compound	symmetry	system	functional	remark	result	measured
BaCu2O3	Cmmm	+1% biaxial strain in the (001) plane	vdW-DF-C09	-	electronic DOS in a window of about ±0.2 eV centered on the Fermi energy 0.305 states/eV per atom	-
As1 Ga1 Rh5	P4/mmm	-	PET-OMat-S (machine-learned potential)	-	second-order elastic constant C44 91.92 GPa; Poisson's ratio (Voigt–Reuss–Hill average) 0.331; polycrystalline P-wave velocity 5.301 km/s; polycrystalline shear wave velocity 2.663 km/s; Debye temperature ΘD from the average sound velocity 361.1 K	-
Co2 Nb1 Ni1	P4/mmm	-	DFT-PBEsol	-	electronic DOS in a window of about ±0.2 eV centered on the Fermi energy 0.669 states/eV per atom; mean Fermi velocity ⟨vF⟩ 2.431 10⁵ m/s; maximum site-projected spin moment 0.389 μ_B; magnetocrystalline anisotropy K per atom (K > 0 for an easy axis) -0.004 meV/atom; magnetocrystalline anisotropy energy density (positive for an easy axis) -0.055 MJ/m³; orbital part of the moment on the most strongly magnetic element 0.017 μ_B	-
lithium bromide (LiBr)	Pm3̄m	-	PET-OMAD-S (machine-learned potential)	-	energy relative to wurtzite 253.4 meV/atom	-
Fe2BC3	Fmm2	-	SCAN+rVV10	doubtful: it includes the strain energy of another functional's geometry	ΔHf 0.30 eV/atom	-
Cd1 I2 O2 Sn2	C2/m	-	rev-vdW-DF2	-	atomic volume 25.1 Å³/atom	-
MgMnCu4Cd2	P4/mmm	-	DFT-PBEsol	-	ΔHf 0.07 eV/atom	-
Cu5 Ni1 Pt4	P4/mmm	lattice parameters set to Pt₄AuCu₅ values	DFT-PBEsol	-	electronic DOS in a window of about ±0.2 eV centered on the Fermi energy 1.075 states/eV per atom; spin polarisation in the vicinity of the Fermi level -21.12 %; maximum site-projected spin moment 0.339 μ_B	-
Al2 C1 Ce2 Ru2	C2/m	under uniaxial strain of -1.5% in the [100] direction	HSEsol	-	electronic DOS in a window of about ±0.2 eV centered on the Fermi energy 0.456 states/eV per atom; spin polarisation in the vicinity of the Fermi level 0.15 %; maximum site-projected spin moment 0.940 μ_B	-
Y2Ag2ZrSnS8	C2/m	-	DFT (r2SCAN)	doubtful: the gap is so narrow that the bands may be inverted	reciprocal of the direction-averaged inverse hole effective mass 0.473 m_0	-
silver zinc tin sulfide (Ag₂ZnSnS₄)	P4̄2c	-	DFT-PBEsol	-	atomic volume 22.3 Å³/atom	-
Al2 Cu1 Ti3	P3̄m1	-	DFT-PBEsol	-	atomic volume 15.2 Å³/atom	-
platinum monosulfide (PtS)	Fm3̄m	-	GFN1-xTB (tight binding)	-	atomic volume 17.0 Å³/atom	PtS (P42/mmc): volume 18.36 Å³/atom (diffraction)
C₂₀H₈S₂	P2₁/c	under 1.5 GPa	HSE06+D3(BJ)	-	atomic volume 9.6 Å³/atom	C20H8S2 (P21/c) at ambient pressure: volume 10.75 Å³/atom (173 K, diffraction)
As1 N1 O1 Th2	P1	-	DFT-PBEsol	-	CBM effective mass 0.65 m_0	-
MgPbSnSe3	P3m1	-	DFT-PBEsol	without LO-TO splitting	highest phonon wavenumber at q = 0 (without LO–TO splitting) 226 cm^-1	-
hollandite-type manganese dioxide	-	-	optPBE-vdW	not the ground state; doubtful	reciprocal of the direction-averaged inverse hole effective mass 7.247 m_0	-
As2Se3	-	sheet, +2.4% biaxial strain in its plane	MACE-MPA-0 (machine-learned potential)	-	minimum optical phonon frequency ω_min at the Γ point (imaginary modes negative) 32.30 cm^-1	-
ordered Na₀.₅Li₀.₅NbTe₂	P3̄m1	lattice parameters set to NaLiNb₂Se₄ values	DFT-PBEsol	-	second-order elastic constant C33 191.9 GPa; second-order elastic constant C44 96.07 GPa; Poisson's ratio (Voigt–Reuss–Hill average) 0.292; polycrystalline P-wave velocity 5.298 km/s; polycrystalline shear wave velocity 2.870 km/s; Debye temperature ΘD from the average sound velocity 358.6 K	-
Hf3PtS4Te4	P2/m	+3% biaxial strain in the (100) plane, other dimensions held	rev-vdW-DF2	-	calculated band gap 0.00 eV	-
ordered Ca₂Ir₂GaSi₀.₅Ge₀.₅	I4mm	-	HISS+SOC	-	electronic DOS in a window of about ±0.4 eV centered on the Fermi energy 0.330 states/eV per atom	-
Ni6 Pd3 Pt1	Cm	Cm-ordered, unlike-pair fraction 36%	HISS	-	electronic DOS in a window of about ±0.4 eV centered on the Fermi energy 0.256 states/eV per atom; spin polarisation in the vicinity of the Fermi level -20.60 %; maximum site-projected spin moment 1.387 μ_B	-
Ni1 Pd1 Si1	P4/nmm	-	TPSS	-	electronic DOS in a window of about ±0.2 eV centered on the Fermi energy 0.137 states/eV per atom	-
Ba1 P1 Pt2	I4₁/amd	under biaxial strain of +3% in the (110) plane	PET-OMat-S (machine-learned potential)	-	ΔE vs. the undeformed cell 12.86 meV/atom; average in-plane stress (tensile positive) 2.618 GPa	-
As2 Ga2 In5 Sb5	R3m	under 3 GPa	MS1	-	electronic DOS in a window of about ±0.4 eV centered on the Fermi energy 0.050 states/eV per atom	-
tungsten trisulphide (WS₃)	Pbcn	under 1.5 GPa	HSE06+D3(BJ)	-	calculated band gap 1.30 eV	-
Cu1 Sb1 Sr2	Fm3̄m	-	DFT-PBEsol	-	minimum optical phonon frequency ω_min at the Γ point (imaginary modes negative) 60.51 cm^-1	-
Ca3 Cu1 N2 O1	P4/mmm	[001] axis strained by +3%, remaining dimensions unchanged	DFT (r2SCAN)	-	mean nearest-neighbor separation 2.161 Å; shortest Ca–neighbor distance in the first coordination shell 2.403 Å; maximum first-shell Ca–neighbour separation r_max 2.577 Å	-
Ag2 Li2 S4 Ti1	I4̄2m	-	PBE0	-	onset energy of strong light absorption (abs. coeff. 10/μm) 3.995 eV; reflectivity at 589 nm 16.24 %; index of refraction at 589 nm 2.350; k at 589 nm 0.000; index of refraction at 193 nm 1.409; k at 193 nm 1.249	-
delafossite CuInO2	R-3m	+3.38% shear strain between [0001] and [11-20]	r2SCAN+rVV10	-	CBM effective mass 0.51 m_0	-
La2Co2Si	R-3m	-	hybrid DFT (HSE06)	-	electronic DOS in a window of about ±0.2 eV centered on the Fermi energy 0.741 states/eV per atom	-
PbPo	F-43m	-	DFT (LDA)	without LO-TO splitting	highest phonon wavenumber at q = 0 (without LO–TO splitting) 98 cm^-1	-